Calculated properties

We ran DFT (PBE) on a 2D form of MoS<sub>2</sub> (+1% uniaxial strain in its plane, at right angles to a shortest lattice vector) and found that its lowest optical phonon frequency at Γ (imaginary shown as negative) is 274.3 1/cm. As measured, unstrained PbFCl (matlockite, P4/nmm) has a density of 7.1 g/cm³. When PbFCl in P6<sub>3</sub>/mmc (+1% uniaxial strain along [0001]) is calculated with DFT (PBE), the a-axis length is 4.250 Å, the length of lattice vector c is 8.472 Å, the calculated density is 6.557 g/cm^3, the avg. NN distance r<sub>NN</sub> is 2.716 Å, the shortest Pb–neighbor distance in the first coordination shell is 2.454 Å and the largest Pb–ligand distance in the first coordination shell is 2.454 Å. We ran DFT (PBEsol) on La<sub>2</sub>TiFeO<sub>6</sub> in R-3 (+2% biaxial strain in the (0001) plane, other dimensions held) and found that its N(E) within ~0.2 eV of E<sub>F</sub> is 0.335 states/eV per atom, its degree of spin polarisation around E<sub>F</sub> is -100 %, its largest single-site spin moment (m<sub>max</sub>) is 3.552 μ_B and its half-trace of the in-plane stress tensor (compression negative) is 7.657 GPa. We ran DFT (PBEsol) on HfTiO4 in I-4m2 (-2.4% biaxial strain in the (001) plane) (remark: doubtful) and found that its electron band mass is 0.82 mₑ. We ran PET-OMAD-S (machine-learned potential) on BaSrHf₂O₆ in I-42m (+2% isotropic strain within the (110) plane) and found that its cell volume per atom is 14 Å³ per atom. We ran DFT (PBEsol) on Pt<sub>2</sub>GeSi in Pmn2<sub>1</sub> (+1.5% uniaxial strain along [010]) and found that its calculated band-gap energy is 0.0 eV. When PtNiSi in F-43m is calculated with DFT-LDA (remark: without LO-TO splitting), the ω<sub>max</sub>(Γ) is 382 1/cm. When BiRh<sub>2</sub>CrO<sub>6</sub> in R3 is calculated with DFT (r2SCAN), the largest single-site spin moment (m<sub>max</sub>) is 2.870 μ_B. Experimentally, ZnIn2Se4 (I-4) has an electronic permittivity of 6.84 (film, nanostructure, transmittance and reflectance). When ZnIn2Se4 in I-4 (+0.75% biaxial strain in the (001) plane) is calculated with DFT (PBEsol) (remark: doubtful), the average high-frequency dielectric constant is 8.222 and the orientationally averaged refractive index in the long-wavelength limit is 2.867. When TiZn2 in Fd-3m (started as R32) is calculated with DFT-LDA (remark: doubtful: it includes the strain energy of another functional's geometry), the formation energy from the elements is -0.2 eV per atom. In the lab, Zr3GeO8 (I-42m) shows a volume of 10.91 Å³/atom (diffraction). We ran SevenNet-0+D3(BJ) (machine-learned potential) on Zr3GeO8 in P-4m2 and found that its cell volume per atom is 11 Å³ per atom. When LaAlO3 (rhombohedral perovskite, R-3c) is measured, the band gap is 5.5 eV (single crystal, 300 K, VUV optical absorption). When LaAlO<sub>3</sub> in I4/mcm is calculated with hybrid DFT (HSE06), the calculated E<sub>g</sub> (direct) is 5.054 eV.